First-principles data

compound, symmetry, case, method, remark, result, expt.
trigonal Ga2Al4As3Bi3, No. 156, -, vdW-DF-C09, doubtful: it includes the strain energy of another functional's geometry, ΔHf -0.09 eV per atom, -
trigonal Ba3Ta2CrO9, No. 164, -1% strain applied along the [0001] axis, HSE, -, theoretical E_gap 0.00 eV, -
orthorhombic CrCo3, No. 59, -, GGA-PBEsol, doubtful, density of electronic states g(E) within roughly 0.2 eV on either side of the Fermi level 0.948 states/eV per atom; near-EF spin polarization -8.26 %; Voigt–Reuss–Hill shear modulus 150.7 GPa; Young's modulus (Voigt–Reuss–Hill average) 379.8 GPa; largest single-site spin moment (m_max) 0.764 Bohr magnetons; Poisson's ratio (Voigt–Reuss–Hill average) 0.260, -
monoclinic ordered In0.5Ga0.5Al4As2Bi3, No. 6, -, r²SCAN, -, optical reflectivity at a wavelength of 589 nm 39.59 %; refractive index n (λ = 589 nm) 4.133; extinction coefficient k at 589 nm 1.009; refractive index n (λ = 193 nm) 0.951; extinction coefficient k at 193 nm 2.308, -
tetragonal GdSb2O4Cl, No. 123, -, HSE, -, net magnetization 0.88 μB/atom, -
tetragonal SRO327, -, -, GGA-PBEsol, -, net magnetization 0.29 μB/atom, -
Pt3Rh2CuAl6, Cmmm, -, GGA-PBEsol, -, ΔHf -0.88 eV per atom, -
cubic Ba4SO3, No. 215, -, HSE, doubtful: it includes the strain energy of another functional's geometry, ΔHf -2.38 eV per atom, -
monoclinic PtAgCu2, No. 10, -, LDA, -, mean atomic volume 13.4 A^3/atom, -
tetragonal ordered Cd0.5Hg0.5SiP2, No. 82, -, GGA-PBEsol, -, ΔHf -0.16 eV per atom, -
monoclinic BaSF, No. 12, -, r²SCAN, -, theoretical lowest direct bandgap 2.837 eV, band gap = 2.7 eV (optical reflectance)
orthorhombic Pt5Zn3, No. 65, +1% strain applied along the [001] axis, GGA-PBEsol, -, mean atomic volume 14.3 A^3/atom, -
orthorhombic Sc10Sb3As5Te2, No. 38, -, GGA-PBEsol, -, density of electronic states g(E) within roughly 0.4 eV on either side of the Fermi level 0.275 states/eV per atom, -
tetragonal Hf4WMn5, No. 123, -, PET-OMat-S (machine-learned potential), without LO-TO splitting, highest Γ-point phonon frequency 274 cm^-1, -
cubic CoTiF6, No. 225, -, GGA-PBEsol, -, single-crystal elastic constant C44 21.36 GPa; largest single-site spin moment (m_max) 2.715 Bohr magnetons; Poisson's ratio (Voigt–Reuss–Hill average) 0.323; polycrystalline longitudinal sound velocity 6.886 km/s; shear sound speed (polycrystalline) 3.520 km/s; θD from the mean sound velocity 483.5 K, -
rhombohedral LaMnP2, No. 166, -, SCAN+rVV10, -, density of electronic states g(E) within roughly 0.2 eV on either side of the Fermi level 0.615 states/eV per atom; ⟨vF⟩ 4.668 10⁵ m/s; near-EF spin polarization 56.73 %; largest single-site spin moment (m_max) 3.784 Bohr magnetons, -